Task: estimate the PBEsol result for InAl₃O₆ in R3 (+1% (0001) biaxial strain).
Answer: lattice constant a 5.014 Å, lattice constant c 13.24 Å, density 5.042 g/cm³, mean distance to the nearest neighbour 1.909 Å, shortest distance from In to its first shell of neighbours 2.077 Å and longest distance from In to its first shell of neighbours 2.291 Å

Task: estimate the PBE result for an isolated sheet of TiSeTe (remark: doubtful).
Answer: ionization potential 5.3 eV

Task: estimate the PET-OMat-S (machine-learned potential) result for SnSb2Te4 in I-4m2.
Answer: volume 34 Å³ per atom
Measurements on SnSb2Te4 (R-3m) find a volume of 31.94 Å³/atom (diffraction).

Q: What does PBE give for HgZnSTe in R3m (at 6 GPa)?
A: The lowest optical phonon at the zone centre (negative if imaginary) is 24.53 cm⁻¹.

Q: What does WC give for perovskite KMgF₃?
A: The formation energy is -3.3 eV per atom.

Q: What does revPBE give for FePt₂Ni in P4/mmm (under uniaxial strain of +2% in the [001] direction, other dimensions fixed)?
A: The net magnetic moment is 1.2 μB per atom.

Q: What does PBEsol give for Ta₅TiC₃Si₃ in Cm (-1.5% (001) biaxial strain)?
A: The volume is 13 Å³ per atom.

Q: What does PBE0 give for WMoSTe₃ in P3m1?
A: The calculated band gap is 1.5 eV.